First-principles data

Within DFT (r2SCAN), ZrTiPd2Cu2Al2 (space group P-4m2) (+0.75% uniaxial strain along [001]) is found to have an atomic volume of 15.1 Å³/atom.

Within r²SCAN+SOC, Al$_2$Mo$_2$Ti (space group P4/mbm, no. 127) is found to have a ΔE$_f$ of -0.27 eV atom⁻¹.

SmKTe$_2$ (space group R$\bar{3}$m, no. 166) was studied in DFT (PBEsol), where its DOS within ~0.2 eV of E$_F$ equals 2.475 states/eV per atom, its average electron speed at the Fermi level equals 0.581 10⁵ m/s, its spin polarization around the Fermi energy equals 95.42 % and its maximum spin magnetic moment on a single atom equals 5.282 μ_B.

C$_2$H$_6$Mg (space group P2$_1$/c, no. 14) (in the C$_2$H$_6$Zn lattice) was studied in r²SCAN+D3(BJ), where its average electron effective mass equals 0.53 m₀.

TaNaF$_6$ (space group P4$_2$/mcm, no. 132) was studied in DFT (r2SCAN) (remark: doubtful), where its average electron effective mass equals 6.37 m₀.

SnY$_2$Te$_4$ (space group Cm, no. 8) (under an applied pressure of 1.5 GPa) was studied in DFT (r2SCAN), where its reciprocal of the direction-averaged inverse hole effective mass equals 0.725 m₀.

PS (space group P$\bar{3}$m1, no. 164) was studied in GW (G0W0@r²SCAN) (remark: doubtful), where its computed lowest direct bandgap equals 0.695 eV.

Experimentally, unstrained MoO3 (orthorhombic alpha-MoO3, Pnma) has a band gap of 3.2 eV. MoO$_3$-II (space group P2$_1$/m, no. 11) (+3% shear deformation between [100] and [010]) was studied in rev-vdW-DF2, where its computed E$_g$ equals 1.75 eV.

lithium aluminum selenide (space group I-42d) was studied in hybrid DFT (HSE06) (remark: doubtful: it includes the strain energy of another functional's geometry), where its ΔE$_f$ equals -1.25 eV atom⁻¹.

Within HSE06+D3(BJ), ZrHf$_4$S$_9$Te (space group P3m1, no. 156) (-1% isotropic strain within the (0001) plane) is found to have a DOS within ~0.4 eV of E$_F$ of 0.144 states/eV per atom.

In the lab, Mg4Nb2O9 (P-3c1) shows a volume of 10.79 Å³/atom (diffraction). Mg4Nb2O9 (space group P321) (P321 order with 50% unlike pairs) was studied in DFT (PBEsol), where its atomic volume equals 11.1 Å³/atom.

Within TM, Sc$_2$CsRbS$_4$ (space group P$\bar{6}$m2, no. 187) is found to have a ΔE$_f$ of -1.85 eV atom⁻¹.

BiCaF$_6$ (space group P3, no. 143) was studied in WC (remark: doubtful: the average over energy may be far from the value at the Fermi level itself, and can even change the other way), where its DOS within ~0.4 eV of E$_F$ equals 0.307 states/eV per atom.

Within SCAN+rVV10, YSH (space group P$\bar{6}$m2, no. 187) is found to have a computed lowest direct bandgap of 2.591 eV.

MgCd5S2Te4 (space group P3m1) was studied in DFT (PBEsol), where its elastic stiffness coefficient c$_{33}$ equals 74.69 GPa, its elastic stiffness coefficient c$_{44}$ equals 11.60 GPa, its Voigt-Reuss-Hill Poisson ratio ν$_{VRH}$ equals 0.361, its longitudinal sound speed in the polycrystalline material equals 3.473 km s⁻¹, its polycrystalline transverse sound velocity equals 1.620 km s⁻¹ and its θ$_D$ from elastic constants equals 173.5 K.

Within PET-OMat-S (machine-learned potential), CoFe$_{14}$Mn (space group Cmmm, no. 65) (-1% [100] uniaxial strain) is found to have a total energy per atom referenced to zero strain of 0.590 meV per atom and a uniaxial stress σ (positive in tension) of -1.691 GPa.